{"formula": "Zr2SiGe", "sg": "Pmn21", "case": "(100) surface, 7.6 Å film", "xc": "DFT-PBE", "density of states within about 0.2 eV of the Fermi energy [states/eV per atom]": 0.495}
{"formula": "triclinic GaAl5As4Sb2", "sg": "No. 1", "xc": "HSE06@PBE", "theoretical widest band gap in the vicinity of the Fermi level [eV]": 1.456, "theoretical HOMO-LUMO energy gap ΔE_HL [eV]": 1.456}
{"formula": "hexagonal TaNbN2", "sg": "No. 174", "case": "hafnium at the tantalum position (HfTa) (3-fold site), site fraction 1/9", "xc": "DFT-PBEsol", "density of states within about 0.4 eV of the Fermi energy [states/eV per atom]": 0.107}
{"formula": "rhombohedral lithium gallium ditelluride", "sg": "No. 160", "xc": "DFT-PBEsol", "average volume per atom [Å^3/atom]": 29.1}
{"formula": "rhombohedral strontium nitride fluoride", "sg": "No. 166", "case": "(11-20) face, 7.6 Å slab", "xc": "DFT-PBE", "theoretical smallest direct gap [eV]": 0.559}
{"formula": "hexagonal Na3Li3Bi2", "sg": "No. 187", "xc": "DFT-PBE", "remark": "doubtful: the gap is so narrow that the bands may be crossed or inverted", "theoretical smallest direct gap [eV]": 0.081}
{"formula": "ScInN2", "sg": "P4/mmm", "case": "(110) surface, 4.6 Å film", "xc": "r²SCAN+SOC", "theoretical smallest direct gap [eV]": 0.773}
{"formula": "PtIn2", "sg": "Fm-3m", "case": "(111) surface, 14.9 Å film", "xc": "DFT-PBEsol", "γ_surf [J/m2]": 0.95}
{"formula": "zinc-blende gallium(III) phosphide", "xc": "PET-OMat-S (machine-learned potential)", "VRH shear modulus G [GPa]": 49.82, "Hill Young's modulus E_H [GPa]": 122.4, "elastic constant C11 [GPa]": 122.1, "elastic constant C12 [GPa]": 51.43, "elastic constant C44 [GPa]": 62.73, "ν (Hill average)": 0.228, "observed": "shear modulus = 58 GPa (zincblende, isotropic polycrystal average), Young's modulus = 142 GPa, C11 = 140 GPa, C12 = 62.53 GPa (zincblende, single crystal, 300 K, n-type, 1-8e16 cm-3), C44 = 70.47 GPa (zincblende, single crystal, 300 K, n-type, 1-8e16 cm-3), Poisson's ratio = 0.31 (single crystal)"}
{"formula": "cubic zinc(II) sulfide", "xc": "PBEsol+D3", "heat of formation [eV atom⁻¹]": -0.81, "observed": "formation enthalpy = -202.9 kJ/mol (sphalerite, 298 K)"}
{"formula": "4H-carborundum", "sg": "No. 186", "case": "(10-10) face, 5.3 Å film with H-terminated surfaces", "xc": "MS2", "theoretical VBM–CBM gap [eV]": 3.55, "observed": "bulk SiC (4H polytype, P63mc): band gap = 3.26 eV"}
{"formula": "α-Ga2O3", "sg": "R-3c", "xc": "MACE-MPA-0+D3(BJ) (machine-learned potential)", "average volume per atom [Å^3/atom]": 9.8, "observed": "Ga2O3 (C2/m): volume = 10.44 Å³/atom (273 K, diffraction)"}